- AuCuSn8 intermetallic (C222): DFT-PBE unit-cell edge length c 6.534 Å, mass per unit volume 7.884 g/cm^3, mean nearest-neighbor separation 2.822 Å
- molybdenum rhenium telluride MoReTe4, 2D slab: BLYP DOS near EF (about ±0.2 eV) 0.361 states/eV per atom
- SmFe6Ga6 (Immm): DFT-PBE E_form -0.30 eV atom⁻¹
- MoSeS (C2/m): PBE+D3(BJ) lattice parameter along the a axis 25.50 Å, length of lattice vector b 3.212 Å, unit-cell edge length c 5.551 Å, mass per unit volume 6.168 g/cm^3, mean nearest-neighbor separation 2.439 Å, interaxial angle β in the conventional cell 101.4 °
- rock-salt YS (Fm-3m): MACE-MPA-0 (machine-learned potential) Voigt–Reuss–Hill shear modulus 47.90 GPa, aggregate Young's modulus Y (VRH) 122.0 GPa, second-order elastic constant C11 216.8 GPa, second-order elastic constant C12 26.31 GPa, second-order elastic constant C44 29.07 GPa, ν (Hill average) 0.274; vs observed: shear modulus 48.9 GPa (from the elastic constants, on a single crystal), Young's modulus 125.5 GPa (single crystal, isotropic average of ultrasonic single-crystal elastic constants), C11 250 GPa, C12 20 GPa, C44 30 GPa, Poisson's ratio 0.284 (NaCl type, polycrystal)
- ordered Sn0.25Si0.75O2 (Cmmm), [100] axis strained uniaxially by +2.4%: DFT-PBEsol theoretical bandgap 3.20 eV
- tungsten sulfide WS2, 2D slab: DFT (r2SCAN) theoretical minimum direct band gap 1.923 eV
- potassium zinc bismuth arsenide K4ZnBiAs (R3m), -0.5% biaxial strain parallel to (10-10): PET-OMAD-S (machine-learned potential) cell volume per atom 39.2 Å^3/atom
- ordered In0.25Al0.75 (Cmmm): PET-OMat-S (machine-learned potential) (remark: doubtful: it relaxed to a cell whose proportions differ from the given one's by over 8%) cell volume per atom 19.3 Å^3/atom
- Au4InBi intermetallic (R3): DFT (LDA) cell volume per atom 19.8 Å^3/atom
- lanthanum gold arsenide La3Au3As4 (I-43d): DFT (r2SCAN) electron effective mass m* 0.20 m₀
- WMoS2Se2 (Pm), +1.5% biaxial strain parallel to (001): r2SCAN+D3(BJ) hole effective mass (harmonic mean over directions) 0.707 m₀, energy relative to the unstrained structure 6.687 meV per atom, mean in-plane stress (negative in compression) 3.761 GPa
- hexagonal diamond Si, +1.2% biaxial strain parallel to (0001): spline MEAM (force field) energy relative to the unstrained structure 3.903 meV per atom, mean in-plane stress (negative in compression) 2.663 GPa
- ordered SnS1.25Se0.75 (P3m1), +3% biaxial strain parallel to (0001): DFT (LDA) theoretical bandgap 0.30 eV; vs observed: unstrained SnS1.25Se0.75 (alloy, P-3m1): optical gap 1.71 eV (300 K, piezoreflectance)
- Rb3CrGe2O7 (P63/mmc): PBE+U magnetic moment per atom 0.23 μB per atom
- ordered In0.75Ga0.25P (R3m), -2.4% biaxial strain parallel to (0001): LAK theoretical minimum direct band gap 1.566 eV; vs observed: In0.75Ga0.25P (P63mc): band gap 1.6 eV (nanostructure, 10 K, photoluminescence assigned to band-to-band emission)
- titanium gallium silicide Ti2GaSi (P6_3/mmc): DFT (r2SCAN) DOS near EF (about ±0.2 eV) 0.533 states/eV per atom
- AuCu3Sn4 intermetallic (Pmma), -1% biaxial strain parallel to (001): DFT (r2SCAN) lattice parameter along the a axis 5.182 Å, length of lattice vector b 4.133 Å, unit-cell edge length c 14.68 Å, mass per unit volume 9.108 g/cm^3, mean nearest-neighbor separation 2.638 Å, shortest bond length from Au to its first coordination sphere 2.591 Å
- GaB4N3As2 (Cm): r2SCAN+rVV10 electron effective mass m* 0.53 m₀
- Ta2Nb2AsN3 (C2): DFT (LDA) E_form -0.94 eV atom⁻¹
- cesium potassium nickel fluoride CsKNiF6 (F-43m), keeping the CsRbNiF6 lattice: DFT-PBEsol lowest ω_opt(Γ) (< 0 if imaginary) 46.47 cm⁻¹
- alpha-PbO2-type GeO2 (Pbcn): MACE-MPA-0 (machine-learned potential) cell volume per atom 9.6 Å^3/atom; vs observed: GeO2 (P42/mnm): volume 9.26 Å³/atom (diffraction)
- Mg2SSe (P3m1): PET-MAD-S 1.6 (machine-learned potential) E_form -1.57 eV atom⁻¹
- InVAs2I2 (Cm): PBE+D3(BJ) maximum atom-resolved spin moment 0.872 Bohr magnetons
- Fe2CoPd2Ni3 intermetallic (C2/m), -0.8% biaxial strain parallel to (010): SevenNet-0 (machine-learned potential) energy relative to the unstrained structure 1.558 meV per atom, mean in-plane stress (negative in compression) -2.573 GPa
- corundum-type In2O3 (R-3c), +3% uniaxial strain along [0001], other dimensions held: DFT-PBEsol mean nearest-neighbor separation 2.148 Å, shortest bond length from In to its first coordination sphere 2.148 Å, maximum distance from In to its first-shell neighbors 2.273 Å
- AuInSTe (R3m): revTPSS DOS near EF (about ±0.2 eV) 0.072 states/eV per atom
- indium arsenide InAs (P6_3/mmc): BLYP cell volume per atom 26.4 Å^3/atom; vs observed: InAs (F-43m): volume 27.79 Å³/atom (diffraction)
- BiNi (P63/mmc), on the lattice of BiPd: DFT-PBE theoretical bandgap 0.00 eV; vs observed: unstrained BiNi (B8_1, P63/mmc): band gap 0 eV (a metal, no gap)
- potassium tantalum bismuth oxide K2TaBiO6 (P4/mmm): DFT (r2SCAN) (remark: without LO-TO splitting) highest Γ-point phonon frequency 712 cm⁻¹
- manganese gallium germanide MnGaGe (P4/nmm), -0.5% biaxial strain parallel to (100): DFT-PBE theoretical bandgap 0.00 eV
- Ge2Si3 (R3m): DFT-PBEsol electron effective mass m* 0.28 m₀